Within r²SCAN, VAu4 (space group I4/mmm) (biaxially strained by +3% in the (001) plane) is found to have a volume of 17 Å³ per atom. Within SevenNet-0 (machine-learned potential), Ca3Sc2Os (space group P4/mmm) is found to have a volume of 29 Å³ per atom. TaCuGe (space group P4/nmm) was studied in GGA-PBEsol, where its volume equals 14 Å³ per atom. ZnC4H4O4 (space group C2) was studied in GGA-PBEsol, where its volume equals 11 Å³ per atom. As measured, it has a volume of 10.35 Å³/atom (293 K, diffraction).